* Zr2VB6 (zirconium vanadium boride) (R-3m, no. 166): PET-OMAD-S (machine-learned potential) transverse speed of sound in a polycrystal 5.902 km/s, elastic Debye temperature 918.2 K
* L12 ScGa3: PET-OMAD-S (machine-learned potential) volume 17 Å³/atom; vs experiment: volume = 17.17 Å³/atom (diffraction)
* TlInS2-III: GGA-PBEsol density 6.818 g/cm³, mean distance to the nearest neighbour 2.766 Å, lattice constant a 3.833 Å, lattice constant c 14.67 Å, shortest distance from In to another atom 2.641 Å; vs experiment: a = 3.83, c = 14.88 Å (X-ray diffraction)
* LiZnPS4 (I-4, no. 82): GGA-PBEsol formation energy -0.7 eV/atom
* Cu2InAlO4 (copper indium aluminum oxide) (R-3m, no. 166): GGA-PBEsol lattice constant a 3.069 Å, lattice constant c 34.61 Å, density 5.875 g/cm³, mean distance to the nearest neighbour 1.893 Å
* Ti2AlN (P63/mmc), -3% biaxial strain in the (0001) plane, other dimensions held: GGA-PBEsol resistivity from phonons at 300 K (in the basal plane) 13.37 μΩ cm, resistivity from phonons at 300 K (along c) 19.55 μΩ cm, electron-phonon coupling constant λ 0.229, electrons' mean free path at 300 K 10.06 nm; vs experiment: unstrained Ti2AlN (P63/mmc): resistivity = 25 μΩ cm (ceramic), resistivity = 39 μΩ cm (295 K)
* hexagonal NbB2: GGA-PBE volume 9 Å³/atom
* WC-type MoC: GGA-PBEsol density of states within about 0.2 eV of the Fermi level 0.211 states/eV per atom, mean Fermi velocity 5.666 10⁵ m/s, Drude plasma energy (mean over directions) 4.296 eV, Drude plasma energy (in the basal plane) 4.451 eV, Drude plasma energy (along c) 3.967 eV, resistivity times mean free path, ρλ (mean over directions) 16.08 10⁻¹⁶ Ω m²
* NaCl-type YS, +0.8% equibiaxial strain in (001): r²SCAN resistivity from phonons at 300 K (in the basal plane) 29.97 μΩ cm, resistivity from phonons at 300 K (along c) 26.95 μΩ cm, electron-phonon coupling constant λ 0.811, electrons' mean free path at 300 K 3.594 nm
* HfAl3 (Pm-3m), on the lattice of HfIr3: GGA-PBEsol density of states within about 0.2 eV of the Fermi level 0.413 states/eV per atom
* WC-type NbN (P-6m2, no. 187): GGA-PBEsol resistivity times mean free path, ρλ (along c) 74.96 10⁻¹⁶ Ω m²
* rutile SnO2 (P42/mnm, no. 136), -2% equibiaxial strain in (001): GGA-PBEsol computed smallest direct gap 1.102 eV; vs experiment: unstrained SnO2 (rutile, P42/mnm): band gap = 3.7 eV (0 K)
* ordered Cd0.5Hg0.5S (P-4m2, no. 115): GGA-PBEsol elastic constant C33 72.13 GPa, elastic constant C44 24.89 GPa, Poisson's ratio (Hill average) 0.375, longitudinal speed of sound in a polycrystal 3.654 km/s, transverse speed of sound in a polycrystal 1.634 km/s, elastic Debye temperature 187.3 K
* α-MoB2 (P6/mmm), on the lattice of NbB2: GGA-PBEsol elastic Debye temperature 690.5 K; vs experiment: unstrained MoB2 (phase not stated): Debye temperature = 534 K (calorimetric, low temperature, acoustic modes only convention, low-temperature heat capacity)
* hcp Ag (P63/mmc, no. 194), hexagonal close-packed starting structure: GGA-PBEsol (remark: without LO-TO splitting) highest zone-center phonon frequency 178 cm-1
* SrAlGeH (P3m1, no. 156): HSE03 computed smallest direct gap 1.633 eV